Simulation summary

Crystal; Symmetry; System; Method; Remark; Result; experiment
hexagonal MoP; -; +1.2% [11-20]/[0001] shear strain; HSE06; -; theoretical energy gap 0.00 eV; unstrained MoP (P-6m2): band gap 0 eV (a metal, no gap)
trigonal InSiO₃; P-31m; -; PBEsol; -; Debye temperature from elastic wave velocities 477.3 K; -
orthorhombic Sr₄SeTe₃; Cmmm; -2.4% axial strain in the [100] direction; MVS; -; hole effective mass mh* harmonically averaged over directions 0.439 m_0; -
monoclinic GaNaCl₃Br; Cm; -2.4% axial strain in the [010] direction; GW (G0W0 from HSE06); -; theoretical energy gap 7.22 eV; -
monoclinic Ni₂Pt₂PdMn; P2/m; in the MnFePt₂Ni₂ lattice; PBEsol; -; theoretical energy gap 0.00 eV; -
hexagonal CuNiSrSi; P6₃mc; uniaxially strained by +1.6% along [11-20], zero transverse strain; r2SCAN; -; "density of states within about 0.2 eV of the Fermi energy 0.420 states/eV per atom; E(ε) − E(0) 2.427 meV per atom; σ_uniaxial (tensile > 0) 2.735 GPa"; -
tetragonal PdMoTiZr; P4mm; -; HSE06; -; "density of states within about 0.2 eV of the Fermi energy 0.474 states/eV per atom; average band velocity magnitude at EF 4.998 10⁵ m/s"; -
rhombohedral SnRaCl₆; R-3; -; PBEsol; -; "hole effective mass mh* harmonically averaged over directions 1.801 m_0; G_Hill 11.60 GPa; VRH Young's modulus 29.66 GPa; C11 28.55 GPa; C12 12.36 GPa"; -
monoclinic VZnO₃; C2/c; (001)-layered antiferromagnetic order; r2SCAN; doubtful: the average over energy may be far from the value at the Fermi level itself, and can even change the other way; density of states within about 0.4 eV of the Fermi energy 0.285 states/eV per atom; -
tetragonal Al₂Sr₃O₆; I4/mmm; -; SevenNet-0 (machine-learned potential); -; incompressibility 117 GPa; -
monoclinic CH₅NO₂; Pc; at 4 GPa; vdW-DF2; -; volume per atom 7.6 Å³/atom; -
triclinic C₂₄H₁₈N₆; P-1; +1.2% equibiaxial strain in (010); PET-OMat-S+D3(BJ) (machine-learned potential); -; "E(ε) − E(0) 0.407 meV per atom; average of the two in-plane principal stresses (tension taken as positive) 0.169 GPa"; -
L12 Pd₃V; -; -1% equibiaxial strain in (001); PBEsol; -; magnetization M 0.31 μ_B/atom; -
tetragonal PdCo₂Os₄Mn; I4/mmm; -; HSE06; doubtful: the cell isn't fully relaxed; "density of states within about 0.2 eV of the Fermi energy 0.573 states/eV per atom; DOS spin polarization near EF 17.10 %; largest local spin magnetic moment μ_spin 3.849 Bohr magnetons"; -
monoclinic Zn₃CaO₄; Cm; -; PBEsol; doubtful; hole effective mass mh* harmonically averaged over directions 0.776 m_0; -
cubic Co₃V; Pm-3m; +2.4% equibiaxial strain in (001), other strain components zero; MS2; -; "density of states within about 0.2 eV of the Fermi energy 0.558 states/eV per atom; average band velocity magnitude at EF 3.022 10⁵ m/s"; -
trigonal Al₄P₂AsSb; P3m1; -; optPBE-vdW; -; lowest zone-centre optic mode frequency (negative when imaginary) 49.73 cm^-1; -
trigonal SnZn₂Ni₃; P-3m1; -; PET-OMat-S (machine-learned potential); -; incompressibility 136 GPa; -
trigonal Pb₂BaTe₃; P-3m1; -; SCAN; doubtful: it includes the strain energy of another functional's geometry; ΔEf -0.90 eV per atom; -
hexagonal CuKH₃; P6₃/mmc; -; r2SCAN; -; ΔEf -0.06 eV per atom; -
monoclinic Sn₃HfO₈; P2; at 3 GPa; r2SCAN; -; "longest Sn–neighbour distance in the first coordination sphere 2.112 Å; relative volume change -1.456 %"; -
VCu8; I4/mmm; -; PET-OMat-S (machine-learned potential); -; lowest zone-centre optic mode frequency (negative when imaginary) 134.4 cm^-1; -
AgNi8CuSn2; P3m1; -; HISS; -; density of states within about 0.4 eV of the Fermi energy 0.458 states/eV per atom; -
orthorhombic FeLu₃O₆; Cmc2₁; -; PET-OMat-S (machine-learned potential); -; volume per atom 12.6 Å³/atom; -
tetragonal ZrBaO₃; I4/mcm; -; PBEsol; -; "lattice constant a 5.899 Å; c 8.384 Å; density 6.295 g/cm3; average nearest-neighbor distance 2.240 Å; shortest distance between zirconium and a neighbouring atom 2.096 Å"; ZrBaO3 (Pm-3m): density 6.26 g/cm³ (pycnometry)
cubic HgCs; Pm-3m; -; LDA; doubtful: it includes the strain energy of another functional's geometry; ΔEf -0.14 eV per atom; -
orthorhombic Cu₂SiTe₃; Imm2; at 2 GPa; r2SCAN; -; volume per atom 25.2 Å³/atom; -
rhombohedral ScLaO₃; R-3c; -; PBEsol; -; hole effective mass mh* harmonically averaged over directions 0.820 m_0; -
cubic ZnFeSr₂O₆; Fm-3m; at 3 GPa; r2SCAN; -; magnetization M 0.40 μ_B/atom; -
tetragonal Co₄RhHf₅; P4/mmm; -; MACE-MPA-0 (machine-learned potential); -; "C44 51.25 GPa; ν (Hill average) 0.357; polycrystalline longitudinal sound velocity 4.055 km s⁻¹; shear sound speed (polycrystalline) 1.911 km s⁻¹; Debye temperature from elastic wave velocities 254.2 K"; -
orthorhombic Al₂Co; Fddd; -; PBEsol; -; ΔEf -0.45 eV per atom; -
triclinic Ti₁₀SeS₇; P1; in the Pt₁₀SeS₇ lattice; PBEsol; -; theoretical energy gap 0.00 eV; -